Simulation summary

formula  space group  case  expt.  theory  remark  result
clean AlN(10$\bar{1}$0) surface  -  etch step ClF3(g) → ClF (on 1 N) + 2 F (each on 1 Al) (ClF3 breaking its Cl-F bond), 0.93 nm² surface cell  -  r2SCAN+rVV10  not checked against measurements  ΔE (separated reactants → product) -6.84 eV
Ru  P6$_{3}$/mmc  silver impurity atom on the (0001) facet, close-packed A step with fourfold microfacet, stepped (01$\bar{1}$9) without reconstruction (A and B steps alternate, average terrace width 10.5 Å), substitutional Ag_Ru in the surface layer at the step bottom, 8.1 Å of step per Ag  -  DFT (PBEsol)  converged only to about 0.04 eV  work-function shift Δφ with respect to the clean surface -0.01 eV
one Ca atom on a free-standing trigonal-prismatic (1H) MoSe$_{2}$ monolayer missing one Se atom from its upper face  -  -  -  rev-vdW-DF2 on r2SCAN+rVV10 geometries  not checked against measurements; assumes that the spin changes freely  penetration barrier from above, relative to the landing site 5.41 eV; E$_{a}$ for penetration of the sheet from below, from the landing site 3.83 eV
D019 Ni$_{3}$Zr  -  -  a = 5.309, c = 4.303 Å (X-ray diffraction)  r2SCAN meta-GGA  -  lattice parameter a 5.268 Å; lattice parameter c 4.268 Å
SiF/Mo(321)  -  -  -  r2SCAN+rVV10//rev-vdW-DF2  the same calculation in rev-vdW-DF2 missed its lab check  ΔE$_{f}$ (vs. HF(g), SiH$_{4}$(g), H$_{2}$(g)) -3.18 eV
the aqueous cleavage of the Ge-Si bond of Ge(SiH3)(OH)2-SiH3 (a cluster model of SiGe) by two HF  -  3 further explicit waters, etchant at 1 mol/L, its parts already together, an alternative to the lowest path found, associative path  -  ωB97M-V/C-PCM//B3LYP-D4  this method missed its lab check; ωB97M-V's barriers for Ge and SiGe are far above those from measured etch rates  Gibbs energy of activation at 25 °C taken as the largest increase from the reactants or any preceding minimum 159.5 kJ/mol
adsorbate-free AlN(10$\bar{1}$0)  -  reaction Si (adatom) + Al (top layer) → Si (top layer) + Al (adatom) (incorporation of an adatom), 1.23 nm² surface cell  -  r2SCAN+rVV10  -  mean Si–host bond length (Si as an adatom) 2.22 Å; average Si–host bond length for Si in the top layer 2.04 Å
wurtzite AlN with 8.33% B on the cation sublattice  -  (0001) epitaxial film, +3% biaxial strain, alloy modeled by one Al$_{44}$B$_{4}$N$_{48}$ SQS, polarization reversal of 48 formula units along the lowest path found without constraints  -  HSE06 on r2SCAN+rVV10 geometries  -  calculated E$_{g}$ (at the transition state) 4.72 eV
gas-phase dissociative electron attachment e⁻ + NbF4(NHMe) → NbF3(NHMe) + F⁻  -  -  -  r2SCAN-D4//ωB97X-D3(BJ)  not checked against measurements  thermodynamic threshold (T = 0 K) 2.30 eV
H/Si(111) at a coverage of one H on every top-layer Si atom  -  etch step (*Si)GeH2(OH) + HCl(g) → *SiH + GeH2Cl(OH)(g) (HCl breaking the last Ge-Si back bond), 1.15 nm² surface cell  -  transition-state theory on rev-vdW-DF2//r2SCAN+rVV10  r2SCAN+rVV10 missed its lab check on barriers  base-10 logarithm of the reaction rate in s⁻¹ per unoccupied site, starting from the gaseous reactant at 1 Torr and 25 °C -17.5; base-10 logarithm of the reaction rate in s⁻¹ per unoccupied site, starting from the gaseous reactant at 1 Torr and 250 °C -8.9; base-10 logarithm of the reaction rate in s⁻¹ per unoccupied site, starting from the gaseous reactant at 1 Torr and 600 °C -4.2; log10(k/s⁻¹) for barrier crossing from the adsorbed state at 25 °C -14.2; log10(k/s⁻¹) for barrier crossing from the adsorbed state at 250 °C -2.9; log10(k/s⁻¹) for barrier crossing from the adsorbed state at 600 °C 3.2
monoclinic HfO2  P21/c  vacancy on O's site, threefold O site, neutral, 1e20 defects/cm³, 300 K, relaxation-time approximation  -  r2SCAN + T-matrix and Boltzmann transport  this method missed its lab check; the host's anharmonic force constants fit less well than usual; a lower structure may have been missed; this charge state may not be the stable one  50% accumulation frequency of the lattice thermal conductivity 2.2 THz; phonon mean free path at 50% cumulative thermal conductivity 37 nm
gas-phase silylation Ni(CH2CHCH2)Cp + SiH4 → Ni(SiH3)Cp + CH3CHCH2  -  -  -  transition-state theory with Eckart tunneling on PBE0-D3(BJ)//ωB97X-D3(BJ)  not checked against measurements; part of the path wasn't followed, so the barrier may be higher; needs a change of spin, so may be far slower  log10 of the high-pressure rate constant k$_{∞}$ (cm³ molecule⁻¹ s⁻¹) on the singlet potential energy surface at T = 100 °C -23.0; log10 of the high-pressure rate constant k$_{∞}$ (cm³ molecule⁻¹ s⁻¹) on the singlet potential energy surface at T = 200 °C -20.8; log10 of the high-pressure rate constant k$_{∞}$ (cm³ molecule⁻¹ s⁻¹) on the singlet potential energy surface at T = 300 °C -19.4; log10 of the high-pressure rate constant k$_{∞}$ (cm³ molecule⁻¹ s⁻¹) on the singlet potential energy surface at T = 400 °C -18.3